Simulation summary

compound; symmetry; system; theory; calculated smallest direct gap [eV]; measured
ordered Ge1.5Si1.5N4; Cc; ε_biax = -1.2% in the (001) plane; DFT-PBE; 3.549; -
Sn2GaTaO6; P4/mmm; -; mBJ; 2.320; -
1T-HfSe2; P-3m1; -; HSEsol; 2.086; smallest direct gap 2.02 eV (1T, reflectivity)
AuCu5I6; P3m1; +2% biaxial strain in (11-20), no Poisson relaxation; DFT-PBEsol; 0.665; -
AlTaO4; Cmmm; -; r²SCAN0; 4.511; -
Ca3Zr2SnO9; P4/mmm; P = 3 GPa; DFT-PBEsol; 3.469; -
CaSc2Si2O8; P-3c1; in the unit cell of CaGa2Si2O8; vdW-DF-cx; 4.975; -
CdZnS2; P3m1; -; r²SCAN+rVV10; 1.859; -
HfWO5; I4mm; -; DFT-PBE; 1.452; -
SnPtS4; C2/m; in the unit cell of SnPtSe4; PBE+D3(BJ); 1.080; -
ordered Ga0.5Al0.5N; Pmn21; +2.4% uniaxial strain parallel to [100]; HSE06@PBE; 3.986; -
KLiNb2O6; R3; -; DFT (LDA); 2.676; -
LiH; Fm-3m; -; GW (G0W0 from PBE); 4.913; -
rock-salt AgI; -; -; PW91; 2.269; AgI (wurtzite, P63mc): band gap 2.8 eV (300 K)
anatase-type SnO2; I41/amd; -; PBE0+D3(BJ)-ATM; 4.430; SnO2 (rutile, P42/mnm): band gap 3.8 eV (powder, UV-vis-NIR diffuse reflectance)
CuNbO3; R-3c; -; DFT-HSE06; 1.399; CuNbO3 (C2/m): smallest direct gap 2.09 eV (powder, diffuse reflectance)
SnGe2Si3N8; C2; -0.8% biaxial strain in the (001) plane; DFT (LDA); 2.554; -
8H-ZnS; -; -; MS2; 2.585; band gap 3.83 eV (8H)
ScAl3N4; P-43m; -; PBE0; 5.629; -
ZrSiC2; Cm; -3% uniaxial strain parallel to [001]; HSE06@PBE; 0.649; -
ZnO; F-43m; -; PBEsol+U; 1.207; band gap 3.27 eV (zinc blende)
CaGa2P2; P63/mmc; at 1 GPa; DFT-PBE; 0.766; -
SnFCl; P4/nmm; -; DFT-HSE06; 3.896; -
HfSiO4; Cmmm; -; GW (G0W0 from PBEsol); 3.682; -